Calculated properties

| Compound | Symmetry | Case | Functional | Remark | Result | expt. |
|---|---|---|---|---|---|---|
| IrPdCuGa | F-43m | - | PBEsol | - | C44 114.4 GPa; ν_VRH 0.353; aggregate compressional wave velocity V_P 4.845 km/s; aggregate shear-wave velocity V_S 2.312 km/s; θ_D^el 326.7 K | - |
| Ba₂CaV₂O₈ | R3̄m | - | PBEsol | without LO-TO splitting | highest optical phonon frequency at Γ 925 cm⁻¹ | - |
| bcc W | - | +1% axial strain in the [111] direction | optB86b-vdW | - | electronic density of states near the Fermi level (within about 0.2 eV) 0.462 states/eV per atom; ⟨v_F⟩ 8.185 10⁵ m/s; Drude ħω_p (rms average over x, y and z) 7.698 eV; unscreened plasma energy in the basal plane 7.701 eV; c-axis Drude plasma frequency 7.692 eV; mean ρ_0 × λ over crystal directions 8.138 10⁻¹⁶ Ω m² | W (Im-3m): product of resistivity and mean free path 10.1 10⁻¹⁶ Ω m² (film, by Fuchs' model, Fuchs-Sondheimer fit of resistivity against thickness); unstrained W (Im-3m): plasma energy 6.41 eV (Drude fit by eye to infrared optical constants), plasma energy 6.4 eV, plasma energy 7 eV (infrared surface-wave interferometry) |
| 2H-WSe₂ | P6₃/mmc | (0001)-plane biaxial strain: +1.5% | r²SCAN+D3(BJ) | - | atomic volume 21 Å³ per atom | unstrained WSe2 (P63/mmc): volume 20.15 Å³/atom (diffraction) |
| SiO₂ | I4̄2d | +2% axial strain in the [110] direction | r²SCAN+D3(BJ) | - | softest optical mode frequency at q = 0 (negative if unstable) 142.5 cm⁻¹; one-third of the trace of the high-frequency dielectric tensor 2.161; polarization-averaged long-wavelength refractive index 1.470 | unstrained SiO2 (phase not stated): refractive index 1.55 (mean index); unstrained SiO2 (α-quartz, P3121): electronic permittivity 2.4 |
| ZnHfS2O | Cc | - | LDA | - | hole effective mass (harmonic mean over directions) 0.509 mₑ; VRH shear modulus G 45.26 GPa; VRH-averaged elastic modulus E 121.6 GPa; max. Γ phonon freq. (computed cell) 702.4 cm⁻¹; ν_VRH 0.343; aggregate compressional wave velocity V_P 5.393 km/s | - |
| C₂Br₄S₂ | P2₁/c | lattice fixed to that of C₂Cl₄S₂ | rVV10 | - | calculated minimum direct energy gap 2.140 eV | - |
| MgZrTiO5 | Cmc21 | - | HSE06 | - | atomic volume 12 Å³ per atom | - |
| bcc Mo | - | (110)-plane biaxial strain: +1.6% | TASK | - | electronic density of states near the Fermi level (within about 0.2 eV) 0.557 states/eV per atom; ⟨v_F⟩ 8.554 10⁵ m/s | - |
| CrAg₃S₄ | P4̄3m | lattice fixed to that of CrAg₃Se₄ | PBEsol | - | net spin moment 0.1 μB/atom | - |
| Mg₂In₂O₅ | R3m | - | HSE06 | - | calculated minimum direct energy gap 3.142 eV | - |
| GeSi₅ | Imm2 | - | HSE06 | - | calculated electronic band gap 1.1 eV | - |